Within LDA, a two-dimensional crystal of monoclinic InSe in No. 12 (2-layer stack) is found to have an electron affinity of 4.25 eV. In the lab, InSe (layered, R3m) shows an electron affinity of 4.45 eV (few layers). Within r2SCAN, a two-dimensional crystal of InGaSe₂ in No. 156 (1 monolayer) (remark: doubtful) is found to have an electron affinity of 4.09 eV. the SiSn (112̄0) surface in No. 186 (6.3 Å layer with hydrogen surface passivation) was studied in HSE06@PBE, where its electron affinity equals 2.82 eV. Within vdW-DF, a two-dimensional crystal of Sn₅ZnO₆ in No. 25 (1 monolayer) (remark: doubtful) is found to have an electron affinity of 2.16 eV. the In₅P₃As₂ (100) surface in No. 119 (6.4 Å thick layer) was studied in TPSS, where its electron affinity equals 4.43 eV. A sheet of ZnSnBr6 in R3 (3 layers) was studied in PBE+D3(BJ) (remark: doubtful), where its electron affinity equals 5.18 eV. The (100) surface of baddeleyite-type TiO2 in P21/c (9.4 Å film) was studied in rev-vdW-DF2, where its electron affinity equals 5.53 eV. In experiments on TiO2 (phase not stated), the electron affinity is 3.9 eV. The (100) surface of AlGaAs2 in P-4m2 (10.2 Å film) was studied in PBE, where its electron affinity equals 4.31 eV. A two-dimensional crystal of Pt₄Se₇Te was studied in PBE (remark: doubtful), where its electron affinity equals 4.73 eV. Within HSE06, the (11-20) surface of PbSnSSe in R3m (4.3 Å film) is found to have an electron affinity of 3.16 eV. Within LDA, the t-HfO₂ (100) surface (10.8 Å thick layer) is found to have an electron affinity of 2.48 eV. When HfO2 (phase not stated) is measured, the electron affinity is 2.5 eV. Within PBE, the In₅AsSb₄ (100) surface in No. 119 (9.3 Å thick layer) is found to have an electron affinity of 4.02 eV.